First-principles data

Mo$_3$W$_2$ in R$\bar{3}$m, no. 166, 10 GPa by PBEsol -> volume 15.3 Å³/atom
cubic indium phosphide in F$\bar{4}$3m, no. 216 by PBEsol -> hole mass (harmonic mean over directions) 0.112 m_e; vs expt.: hole mass = 0.64 m_e
Pb2CdS2Se in P3m1 by HSEsol -> calculated smallest direct gap 1.018 eV
anatase-type zirconium dioxide in I4$_1$/amd, no. 141 by GW (G0W0@PBE) -> calculated band gap 5.65 eV; vs expt.: ZrO2 (phase not stated): band gap = 5.7 eV (approximate)
CdAu in P6$_3$/mmc, no. 194 by PBE -> mean distance to the nearest neighbour 2.822 Å, lattice constant a 4.404 Å, lattice constant c 5.506 Å, mean distance from the Cd site to its 6 nearest neighbours 2.892 Å
lithium hydride in Fm$\bar{3}$m, no. 225, -3% uniaxial strain parallel to [110] by PBE (remark: without LO-TO splitting) -> highest zone-center phonon frequency 652 cm-1; vs expt.: unstrained LiH (Fm-3m): highest zone-centre phonon = 592 cm⁻¹ (zone-centre TO phonon)
Ni2Al5 in I4/mmm, +1.2% uniaxial strain along [110] by LDA -> density of states within about 0.2 eV of the Fermi level 0.312 states/eV per atom, uniaxial stress, positive in tension 1.737 GPa
Ir$_3$TiO$_8$ in C2/m, no. 12, +1.2% uniaxial strain parallel to [010] by PBEsol -> density of states within about 0.4 eV of the Fermi level 0.413 states/eV per atom, energy relative to the unstrained cell 1.627 meV/atom, uniaxial stress, positive in tension 4.204 GPa
rock-salt magnesium selenide in Fm$\bar{3}$m, no. 225 by r2SCAN -> shear modulus (Hill average) 46.96 GPa, Young's modulus (Hill average) 114.3 GPa, elastic constant C11 126.3 GPa, elastic constant C12 37.87 GPa, elastic constant C44 48.90 GPa
MoWO$_4$ in P$\bar{6}$m2, no. 187, biaxial ε$_∥$ = -2%, (0001) plane by optB88-vdW -> volume 11.1 Å³/atom
rock-salt thulium antimonide by MACE-MPA-0 (machine-learned potential) -> volume 28.9 Å³/atom; vs expt.: volume = 29.65 Å³/atom (diffraction)
Zn$_2$MgO$_3$ in Cmc2$_1$, no. 36, Cmc21 atomic arrangement with 56% mixed pairs by PBE -> volume 12.3 Å³/atom
SbTaF$_8$ in P2/m, no. 10 by r2SCAN -> calculated band gap 2.64 eV
zirconium germanate in I$\bar{4}$m2, no. 119 by PBEsol -> formation energy -2.53 eV/atom
C5Si7 in Cm by PBEsol -> density of states within about 0.4 eV of the Fermi level 0.098 states/eV per atom
SnSiO$_4$ in P$\bar{6}$m2, no. 187 by MACE-MPA-0 (machine-learned potential) (remark: without LO-TO splitting) -> highest zone-center phonon frequency 1125 cm-1
PZT 50/50 in I4mm, no. 107, biaxial ε$_∥$ = -2%, (001) plane by PBEsol -> lattice constant a 5.548 Å, lattice constant c 8.655 Å, density 8.098 g/cm³, mean distance to the nearest neighbour 2.024 Å, shortest distance from Zr to its first shell of neighbours 1.915 Å, longest distance from Zr to its first shell of neighbours 2.551 Å
VTaO$_5$ in Pmm2, no. 25, +4.5% shear deformation between [010] and [001] by r2SCAN -> mean electron effective mass 2.26 m_e
tin monosulfide, sheet, same cell size and shape as SnSe by LDA -> ionization energy 5.16 eV
YFeNi4O8 in F-43m by PBE -> density of states within about 0.4 eV of the Fermi level 0.415 states/eV per atom, spin polarisation near the Fermi level 83.23 %, largest spin moment on one atom 3.481 μB
TiCaLiH$_6$ in F$\bar{4}$3m, no. 216 by LDA (remark: doubtful: it includes the strain energy of another functional's geometry) -> formation energy -0.32 eV/atom
CuPt-ordered Ga$_2$PAs in R3m, no. 160, biaxial ε$_∥$ = +0.75%, (0001) plane by PBE -> hole mass (harmonic mean over directions) 0.111 m_e, energy relative to the unstrained cell 1.159 meV/atom, mean in-plane stress, positive in tension 1.201 GPa
WMoCaSrO$_8$ in I$\bar{4}$, no. 82, biaxial ε$_∥$ = +3%, (001) plane by PBE (remark: doubtful) -> hole mass (harmonic mean over directions) 2.829 m_e
Ti4AgCu3 in Amm2 by PBEsol -> formation energy -0.11 eV/atom